With r2SCAN+rVV10, we obtain for TiCu2Co2 (I4/mmm, tetragonal) an average DOS within approximately ±0.2 eV of the Fermi level of 0.576 states/eV per atom, a spin polarisation near the Fermi level of 2.76 % and a largest local magnetic moment (spin contribution) of 1.881 Bohr magnetons.

With optB88-vdW, we obtain for ScInSe2O6F2 (Pm, monoclinic) (remark: doubtful) a hole effective mass m_h* harmonically averaged over directions of 1.905 m0.

With MS0, we obtain for TaPt4 (I4/m, tetragonal) an average DOS within approximately ±0.2 eV of the Fermi level of 1.075 states/eV per atom.

Calculations on PtNiSi (P3m1, trigonal) (+3.6% uniaxial strain parallel to [1-100]) with r2SCAN+SOC yield an average DOS within approximately ±0.2 eV of the Fermi level of 0.393 states/eV per atom, a strain energy of 9.656 meV/atom and a longitudinal stress in uniaxial tension (+) or compression (−) of 6.194 GPa.

With DFT-PBEsol, we obtain for SrTiO3 (P2_1/m, monoclinic) a formation energy of -3.21 eV atom⁻¹. In the lab, SrTiO3 (Pm-3m) shows a formation enthalpy of -1671 kJ/mol (298 K, Kubaschewski's thermochemical tables).

With rigid-ion Morse (force field), we obtain for ordered Mg0.75Zn0.25O (C2/m, monoclinic) (+1.6% biaxial strain parallel to (010)) a strain energy of 5.060 meV/atom and a mean in-plane normal stress in the tension-positive convention of 5.286 GPa.

With PET-OMat-S (machine-learned potential), we obtain for MgHg4STe4 (I-4m2) (at 3 GPa) (remark: without LO-TO splitting) a highest phonon wavenumber at q = 0 (without LO–TO splitting) of 280 1/cm.

With DFT (LDA), we obtain for Si3Ge2Sn (Imm2, orthorhombic) a polycrystalline longitudinal sound velocity of 5.874 km/s, a speed of sound (shear waves, polycrystal) of 3.524 km/s and a Debye temperature from elastic constants of 412.5 K.

With DFT-PBEsol, we obtain for rock-salt HfN (+1.6% strain along [111], no Poisson relaxation) an electron-phonon resistivity at 300 K of 12.0 μΩ-cm. When unstrained HfN (Fm-3m) is measured, the resistivity is 33 μΩ cm (295 K, handbook value).

Calculations on Ga2Al3PBi4 (R3m) with SevenNet-0 (machine-learned potential) yield a formation energy of -0.02 eV atom⁻¹.

Calculations on V4Rh4Ga2BiSb (I-4, tetragonal) with DFT-PBEsol (remark: without LO-TO splitting) yield a highest phonon wavenumber at q = 0 (without LO–TO splitting) of 277 1/cm.

With DFT (LDA), we obtain for V2Si (I4/mcm, tetragonal) (constrained to the Mo2Si lattice) an average DOS within approximately ±0.2 eV of the Fermi level of 1.230 states/eV per atom.

With DFT-r2SCAN, we obtain for BaPtCd3 (I4mm, tetragonal) a lowest zone-centre optic mode frequency (negative when imaginary) of 53.67 1/cm.

Calculations on Sc2Zr2BiSb (I4mm, tetragonal) with PET-OMat-S (machine-learned potential) yield a V/N of 23.8 Å3/atom.

Calculations on LiMgInO3 (Imm2, orthorhombic) with rSCAN yield an electron effective mass of 0.33 m0.

Calculations on ordered Hg0.25Zn0.5Cd0.25Te (Pm, monoclinic) with DFT-r2SCAN yield a V/N of 31.8 Å3/atom.

Calculations on CsLiHgTe2 (Cmme, orthorhombic) with DFT-PBEsol yield a V/N of 34.9 Å3/atom.

With WC, we obtain for CaZnSe2 (R-3m, rhombohedral) (remark: without LO-TO splitting) a highest phonon wavenumber at q = 0 (without LO–TO splitting) of 220 1/cm.

Calculations on CdO (P6_3mc, hexagonal) with N12-SX yield a V/N of 16.6 Å3/atom. Experimentally, CdO (Fm-3m) has a volume of 12.94 Å³/atom (diffraction).

With DFT-r2SCAN, we obtain for CaAlAsO (P6_3mc, hexagonal) an electron effective mass of 0.32 m0.

Calculations on ordered Hf0.5Zr0.5SnO4 (Immm, orthorhombic) with MACE-MPA-0 (machine-learned potential) yield a V/N of 12.9 Å3/atom.

With HSE06+D3(BJ), we obtain for Ti2GeAsTe2 (P-4m2, tetragonal) a lowest zone-centre optic mode frequency (negative when imaginary) of 85.03 1/cm.

Calculations on NaHgPS4 (I-4, tetragonal) with DFT-r2SCAN (remark: without LO-TO splitting) yield a highest phonon wavenumber at q = 0 (without LO–TO splitting) of 537 1/cm.

Calculations on ScAlPAs (P3m1, trigonal) with M06-2X yield a computed E_g^dir of 4.566 eV.

With rSCAN, we obtain for PtCo3 (Pm-3m) a formation energy of -0.10 eV atom⁻¹.

Calculations on Sr2AgO2Cl (R-3m) with DFT-PBEsol yield a lowest zone-centre optic mode frequency (negative when imaginary) of 54.35 1/cm, a mean electronic dielectric constant ε_∞ of 3.800, an isotropic average of the lattice thermal conductivity tensor at room temperature of 3.912 W/m·K, a phonon thermal conductivity perpendicular to the c-axis at room temperature of 4.238 W/m·K, a c-axis κ_lat at room temperature of 3.260 W/m·K and an average lattice thermal conductivity of the isotopically pure crystal at room temperature of 3.953 W/m·K.

With DFT-HSE06, we obtain for Hf2CuPdAl2 (C2/m, monoclinic) an average DOS within approximately ±0.2 eV of the Fermi level of 0.713 states/eV per atom.

With mTASK, we obtain for Sr2CaSnTe4 (P2/m, monoclinic) a hole effective mass m_h* harmonically averaged over directions of 0.731 m0.

Calculations on Ga2PSb (C2/m) with DFT-PBEsol yield a bulk modulus B of 76 GPa.

Calculations on NaBaAgSnTe4 (I-4, tetragonal) with PET-OMAD-S (machine-learned potential) yield a formation energy of -0.66 eV atom⁻¹.

With DFT (LDA), we obtain for ordered Mg0.75Cd0.25Te0.25S0.75 (R3m, rhombohedral) a V/N of 25.0 Å3/atom.

With DFT-HSE06, we obtain for SrGdO4 (Cm, monoclinic) (constrained to the SrLaO4 lattice) (remark: doubtful: the cells may be in different spin or electronic states, so their differences needn't come from the stated change) a computed bandgap of 2.15 eV.